Simulation summary

r2SCAN+rVV10 gives Ir₃AgPt in R3m a DOS near E_F (about ±0.2 eV) of 1.143 states/eV per atom. PET-MAD-S 1.6 (machine-learned potential) predicts that gamma-copper(I) bromide in F-43m (+2% biaxial strain in the (111) plane, other dimensions held) has a strain energy E_s of 6.525 meV/atom and a mean in-plane stress σ_∥ (positive = tensile) of 2.179 GPa. SCAN predicts that Zr₂SrCaO₆ in Amm2 has a calculated direct band gap of 4.445 eV. SevenNet-0+D3(BJ) (machine-learned potential) gives MgZn6O7 in R3m (+1% biaxial strain in the (0001) plane) a V/N of 12.3 Å³ per atom. AM05 predicts that ScLaB₂Te₆ in R-3 (remark: doubtful: it includes the strain energy of another functional's geometry) has a formation energy of -0.34 eV atom⁻¹. PBE gives a 2D sheet of MoWSe₄ an EA of 3.76 eV. r2SCAN+rVV10 gives face-centered cubic rhodium metal a DOS near E_F (about ±0.2 eV) of 1.230 states/eV per atom, an average v_F of 6.395 10⁵ m/s, a VRH shear modulus G of 170.4 GPa, an E_VRH of 428.2 GPa, a second-order elastic constant C11 of 463.7 GPa and a second-order elastic constant C12 of 207.7 GPa. Experimentally, it has a shear modulus of 147 GPa (fcc), a Young's modulus of 370 GPa, a C11 of 413 GPa (fcc, 300 K) and a C12 of 194 GPa (fcc, 300 K). revPBE predicts that half-Heusler NiTiSi has a m_e* of 0.93 mₑ. SevenNet-0 (machine-learned potential) gives Cd₂SeTe in R3m a second-order elastic constant C44 of 9.27 GPa. PBE+D3 predicts that AlIn₇P₂As₆ in Pm (remark: doubtful: so small a gap may close between the k-points) has a calculated E_gap of 0.02 eV. PBE gives NbRbF₃ in Pm-3m (at 12 GPa) a lattice parameter a of 4.177 Å, a density of 5.364 g/cm3 and an avg. NN distance r_NN of 2.261 Å. SCAN predicts that NiCo₂IrSi₈ in R3m (remark: doubtful: it includes the strain energy of another functional's geometry) has a formation energy of -0.45 eV atom⁻¹. PBE gives Al₂GaN₃ in P3m1 (-2% biaxial strain in the (0001) plane) an ε_⊥ (normal to the (0001) plane) of 0.986 %. GLLB-SC predicts that Ga₂InAlO₆ in P-3m1 (+1% biaxial strain in the (0001) plane, other dimensions held) (remark: doubtful) has a m_h* (harmonic average over directions) of 2.332 mₑ. TPSS gives Zn₄S₂SeTe in Pmm2 (-2% biaxial strain in the (010) plane) (remark: doubtful) a m_h* (harmonic average over directions) of 0.308 mₑ. PBEsol gives Ga₃In₄P₆As in Cm a V/N of 23.4 Å³ per atom. HSE06@PBE predicts that Nb₂TaK₃O₉ in P4mm (+3% uniaxial strain along [110]) has a calculated direct band gap of 3.981 eV. PBEsol predicts that CdMgTe₂ in P-4m2 (+2.4% uniaxial strain along [001]) has a mean transverse normal strain of -0.943 %. PBE gives Ta10Ge3Si3 in Fmm2 (+1.6% uniaxial strain along [100]) a longest Ge bond length in the first coordination shell of 2.718 Å and a mean transverse normal strain of -0.445 %. PET-OMat-S+D3(BJ) (machine-learned potential) predicts that SrTiO₃ (STO) in R3m (+0.75% biaxial strain in the (11-20) plane) has a V/N of 12.2 Å³ per atom. In experiments on unstrained SrTiO3 (Pm-3m), the volume is 11.91 Å³/atom (diffraction). PBE predicts that Ge₂SiN₄ in P2₁/m (-2.4% biaxial strain in the (010) plane, other dimensions held) has a mean in-plane stress σ_∥ (positive = tensile) of -12.65 GPa. r2SCAN+rVV10 gives a 2D sheet of VWTe₄ (remark: doubtful) an E_vac − E_F of 4.94 eV. r2SCAN gives CaVAsO6 in Cm (-1% biaxial strain in the (001) plane) a longest O bond length in the first coordination shell of 1.966 Å. PBEsol gives ZrSi₂O₆ in C2 (+1.2% uniaxial strain along [010]) a lattice parameter a of 9.899 Å, a unit cell dimension b of 4.954 Å, a c of 5.800 Å, a density of 2.844 g/cm3, an avg. NN distance r_NN of 1.668 Å and a distance from zirconium to the closest atom in its first coordination shell of 1.935 Å. WC gives MnPtNi6 in Fm-3m (remark: doubtful: it includes the strain energy of another functional's geometry) a formation energy of -0.08 eV atom⁻¹. PBE+D3 predicts that AlInN₂ in Cm has a m_e* of 0.16 mₑ. r2SCAN gives InAg₃Au in R3m (-0.75% biaxial strain in the (0001) plane) an ε_⊥ (normal to the (0001) plane) of 0.891 %. PBE gives Ni₄ZrY₂Si₆ in I4/mmm a lattice parameter a of 3.796 Å and a c of 29.18 Å. revPBE gives TaLaMg₂O₆ in R-3 (remark: doubtful) a m_h* (harmonic average over directions) of 1.736 mₑ. PET-OMAD-S (machine-learned potential) gives Ga₄In₃N₇ in R3m a K_0 of 152 GPa. rSCAN predicts that AlGa₂BN₄ in Pm has a m_e* of 0.35 mₑ. PBEsol gives Fe4Co5Pt in Cmmm a V/N of 11.6 Å³ per atom.